compound  space group  case  observed  functional  atomic volume [A^3/atom]
orthorhombic Cu2SiS2Se  Imm2, orthorhombic  -  -  PET-OMAD-S (machine-learned potential)  18.1
rhombohedral RbCu4P3  R-3m, rhombohedral  -  -  r2SCAN  17.9
monoclinic Cu2Ga2Se3S  C2, monoclinic  -  -  r2SCAN  21.0
rocksalt indium(III) nitride  Fm-3m, cubic  -  InN (P63mc): volume = 15.39 Å³/atom (diffraction)  r2SCAN  12.6
A15 Ta3Au  -  +0.5% [001] uniaxial strain  unstrained Ta3Au (Pm-3n): volume = 17.78 Å³/atom (diffraction)  HSE12s  17.8
monoclinic CuWSe4  P2/c, monoclinic  -  -  PBEsol  19.3
monoclinic AlGa2NO7  Cm, monoclinic  -  -  PBEsol  11.1
tetragonal CsBaSb  P4/nmm, tetragonal  -  -  optB88-vdW  51.2